With SevenNet-l3i5+D3(BJ) (machine-learned potential), we obtain for a neutral Li interstitial in Se in P3121 (under -1% of biaxial strain in the (0001) plane, 27-atom cell, from the pure elements) a defect formation energy of -1.37 eV. Calculations on a neutral Al vacancy in SrCaAl2O6 in P4/mmm (30-atom cell) with AM05 (remark: doubtful) yield a N(E) within ~0.4 eV of E_F of 0.379 states/eV per atom. With MACE-MPA-0 (machine-learned potential), we obtain for PtPdGeSi in Pmn2_1, No. 31 a wavenumber of the lowest-lying optical phonon at the Brillouin zone centre (negative if imaginary) of 52.84 1/cm. With HSE06@PBE, we obtain for a (11-20) film of LiInS2 (about 8 Å thick (on the ordered crystal's own axes), with Se for the outermost S) an E_vac − E_VBM of 6.91 eV. With PBE, we obtain for a sulfur atom occupying a boron lattice site in iron hemiboride in I4/mcm, No. 140 (on 1 of 8 sublattice sites) a N(E) within ~0.4 eV of E_F of 0.865 states/eV per atom, a spin polarisation near the Fermi level of -13.86 %, a cell spin magnetic moment of 26.32 Bohr magnetons and a largest single-site spin moment (m_max) of 1.822 Bohr magnetons. With PBEsol, we obtain for Fe4Ni(100) surface in C2/m, No. 12 (17.2-Å-thick slab) a vacuum work function of 4.25 eV. With r2SCAN, we obtain for In substituting for Hg in SrHg in Pm-3m (1 in 16) a N(E) within ~0.4 eV of E_F of 0.641 states/eV per atom. With r2SCAN, we obtain for delta-TiH2 in Fm-3m a N(E) within ~0.2 eV of E_F of 0.556 states/eV per atom and a ⟨v_F⟩ of 1.972 10⁵ m/s. Calculations on a bismuth atom occupying a silicon lattice site in sinoite (disilicon dinitride oxide) (on 1 of 12 sublattice sites) with PBE yield an energy of substitution of 7.06 eV. With PBE, we obtain for InAlO3 in Cc, No. 9 a lattice parameter along the a axis of 9.874 Å, a lattice constant b of 6.128 Å, a c lattice constant of 5.445 Å, a mass density of 4.091 g cm⁻³, a mean nearest-neighbour distance of 1.839 Å and a lattice parameter β (conventional cell) of 110.7 degrees. With PBE, we obtain for Sn2SiGe(110) surface in Imm2, No. 44 (4.1 Å film with H-terminated surfaces) an electron affinity (EA) of 3.40 eV. Calculations on beta-cobalt monoaluminide(110) surface (12.0-Å-thick slab) with PBEsol yield a vacuum work function of 4.95 eV. Calculations on a lithium atom occupying a cadmium lattice site (site 6 of 6) in Cd3SSe2 in P3m1, No. 156 (on 1 of 18 sublattice sites) with PBEsol yield a calculated widest DOS gap near the Fermi level E_F of 0.591 eV and a calculated highest occupied to lowest unoccupied eigenvalue gap of 0.000 eV. With CHGNet 0.3.0 (machine-learned potential), we obtain for aluminum orthoniobate(010) surface in Cmmm, No. 65 (12.9-Å-thick slab) a surface formation energy of 0.36 J m-2. With r2SCAN, we obtain for ScInGaN3(11-20) surface in P3m1, No. 156 (6.3-Å-thick slab) an E_vac − E_VBM of 4.62 eV. Experiment gives SnSeS (alloy, P-3m1) a band gap of 1.59 eV (nanostructure, diffuse reflectance). With PBEsol, we obtain for a neutral S-on-Se antisite in SnSeS in Imma (24-atom cell) a calculated widest DOS gap near the Fermi level E_F of 0.324 eV and a calculated highest occupied to lowest unoccupied eigenvalue gap of 0.324 eV. Calculations on Li2Zn in R3m with PBE+D4 yield a mean atomic volume of 16.2 A^3/atom. In the lab, TiAl (P4/mmm) shows a formation enthalpy of -72.7 kJ/mol. Calculations on gamma-titanium monoaluminide with r2SCAN yield a formation energy from the elements of -0.45 eV/atom. Calculations on RuCoAl2(001) surface in P2_1, No. 4 (9.3-Å-thick slab) with PBE yield a N(E) within ~0.2 eV of E_F of 1.087 states/eV per atom. Experiment gives NiSi2 (Fm-3m) a work function of 5.03 eV. Calculations on CaF2-type nickel disilicide(110) surface (9.6-Å-thick slab) with PBE yield a vacuum work function of 4.75 eV. With PBEsol, we obtain for Sr2ZrRuO6 in I4/m a N(E) within ~0.4 eV of E_F of 0.294 states/eV per atom, a spin polarisation near the Fermi level of -66.10 % and a largest single-site spin moment (m_max) of 1.388 Bohr magnetons. With PBEsol, we obtain for TaTiC2(110) surface in P4/mmm, No. 123 (6.6-Å-thick slab) a N(E) within ~0.2 eV of E_F of 0.249 states/eV per atom. Calculations on L1₁-ordered PtCu with PBEsol yield a N(E) within ~0.2 eV of E_F of 0.418 states/eV per atom and a ⟨v_F⟩ of 7.453 10⁵ m/s. In experiments on GaAlO3 (alloy, R-3c), the band gap is 6.45 eV (film, XPS energy-loss onset). With PBE, we obtain for a magnesium atom occupying a gallium lattice site in GaAlO3 in R3c, No. 161 (on 1 of 8 sublattice sites) a calculated widest DOS gap near the Fermi level E_F of 3.794 eV and a calculated highest occupied to lowest unoccupied eigenvalue gap of 0.000 eV.